First-principles data

compound  space group  case  measured  theory  remark  result
monoclinic PdPt$_3$Ge$_4$  Pm  -  -  PET-OMat-S (machine-learned potential)  -  bulk elastic modulus 137 GPa
cubic Pb$_2$TiSnO$_6$  Fm$\bar{3}$m  +1% uniaxial strain along [110]  -  GGA-PBE  doubtful  CBM effective mass 0.31 m0
InAlAsSb  P3m1  -  -  GGA-PBE  -  ΔH$_f$ -0.22 eV/atom
CuNiO4  -  sheet, +3% biaxial strain in its plane  -  PBE+U  -  electron affinity (EA) 7.79 eV
monoclinic TaNbTe$_5$  Pm  at 2 GPa  -  GGA-PBE  -  longest Ta–neighbour distance in the first coordination sphere 2.841 Å; volumetric strain -4.175 %
trigonal Zn$_3$SeTe$_2$  P3m1  -  -  GGA-PBEsol  -  direction-averaged hole mass m$_h$ (harmonic mean) 0.202 m0
monoclinic MnCr$_2$Se$_4$  C2/m  -  -  GGA-PBEsol  -  ΔH$_f$ -0.46 eV/atom
trigonal CdZnSe$_2$  P3m1  at 2 GPa  -  GGA-PBEsol  -  cell parameter a 4.074 Å; c lattice constant 6.773 Å; ρ$_{calc}$ 5.728 g/cm³; ⟨d$_{NN}$⟩ 2.465 Å; smallest first-neighbour distance of selenium 2.414 Å; longest Se–neighbour distance in the first coordination sphere 2.593 Å
cubic platinum (Pt)  Fm$\bar{3}$m  -  C44 = 77 GPa (fcc)  GGA-PBE  -  single-crystal elastic constant C44 74.18 GPa
monoclinic silicon (Si)  C2/m  -0.8% biaxial strain in the (001) plane  unstrained Si (Fd-3m): highest zone-centre phonon = 520.9 cm⁻¹ (Raman)  r²SCAN  without LO-TO splitting  maximum zone-center phonon frequency (no LO-TO splitting) 546 cm^-1
tetragonal CuCa$_2$GaSe$_4$  I$\bar{4}$2m  -  -  GGA-PBE  -  CBM effective mass 0.19 m0
orthorhombic MnPtTe$_2$  Imm2  +1.2% biaxial strain in the (001) plane  -  GGA-PBEsol  -  N(E) within ~0.2 eV of E$_F$ 0.607 states/eV per atom; near-E$_F$ spin polarization -11.28 %; highest spin magnetic moment among all atomic sites 3.471 μB; E$_{strain}$ 1.865 meV/atom; half-trace of the in-plane stress tensor (compression negative) 1.268 GPa
BaCaTi2O6  Pmm2  -  -  rigid-ion Morse (force field)  doubtful  atomic volume 12.1 A^3/atom
SiSn  R-3m  -  -  GGA-PBE  -  ρ$_{calc}$ 4.377 g/cm³; ⟨d$_{NN}$⟩ 2.494 Å; cell parameter a 4.290 Å; c lattice constant 20.96 Å; average Sn-site bond length (4 nearest neighbors) 2.689 Å
Ga6SbBi5  Cm  -  -  GGA-PBEsol  -  atomic volume 31.1 A^3/atom
monoclinic HfZr$_2$N$_3$  C2/m  -  -  r²SCAN  -  N(E) within ~0.4 eV of E$_F$ 0.315 states/eV per atom